Simulation summary

Rb2GeF6 [P-3m1] by RPBE => calculated VBM–CBM gap 5.7 eV
NaK2Cl3 [P-3m1], ordering with P-3m1 symmetry, 17% of pairs unlike by PBE+D3 (remark: doubtful: it includes the strain energy of another functional's geometry) => formation energy per atom -2.2 eV per atom
ordered Ga0.25In0.75N [P3m1], +1.8% shear deformation between [11-20] and [0001] by PBEsol => calculated VBM–CBM gap 0.0 eV
c-ZrO2, at 5 GPa by mBJ => reciprocal of the direction-averaged inverse hole effective mass 0.707 m0
Lu2La2N3F3 [Pm], biaxial ε∥ = +1%, (001) plane by PBEsol => electron effective mass m* 0.73 m0
ordered Hg0.875Zn0.125Se0.375Te0.625 [R3m], biaxial ε∥ = +0.75%, (0001) plane by PET-OMAD-S (machine-learned potential) => energy relative to the unstrained structure 0.817 meV atom⁻¹, half-trace of the in-plane stress tensor (compression negative) 0.550 GPa
FeCl3, sheet by LDA (remark: not the ground state) => E_vac − EF 6.6 eV
Mo2FeLiO8 [P-1] by r2SCAN => maximum local spin moment 4.140 μ_B; vs expt.: ordered moment = 4.23 μB (for Fe, 1.5 K, neutron powder diffraction)
Ta5Ge3 [P63/mcm] by PBE => formation energy per atom -0.3 eV per atom
ordered Hf0.25Zr0.75O2 [C2/m] by PBE (remark: doubtful) => reciprocal of the direction-averaged inverse hole effective mass 0.714 m0
ordered PbSnTe0.5S0.5Se [P4/mmm], biaxial ε∥ = -0.75%, (100) plane by PBEsol => energy relative to the unstrained structure 0.988 meV atom⁻¹, half-trace of the in-plane stress tensor (compression negative) -0.763 GPa
chalcopyrite GaCuTe2 [I-42d] by PET-MAD-S 1.6 (machine-learned potential) => Hill shear modulus 24.20 GPa, Hill Young's modulus EH 62.77 GPa, elastic modulus C11 71.12 GPa, elastic modulus C12 41.97 GPa, elastic modulus C13 41.59 GPa, elastic modulus C33 70.82 GPa; vs expt.: Young's modulus = 60.4 GPa (chalcopyrite, ultrasound)
TaInCl8 [P2], biaxial ε∥ = +0.75%, (010) plane by PBE+D3(BJ) => d_max from Ta to its first coordination shell 2.577 Å, relative change in the (010) interplanar spacing -0.691 %
AlAgSeS [I212121], biaxial ε∥ = -1%, (001) plane by PBE => V/N 23 Å³/atom
ZrGeSi2O8 [C2], -3% biaxial strain in the (100) plane by PBEsol (remark: doubtful) => reciprocal of the direction-averaged inverse hole effective mass 2.918 m0
perovskite ScLaO3, ε_[001] = +1.5%, uniaxial by PET-OMat-S (machine-learned potential) => energy relative to the unstrained structure 1.932 meV atom⁻¹, axial stress under uniaxial loading (tensile positive) 3.084 GPa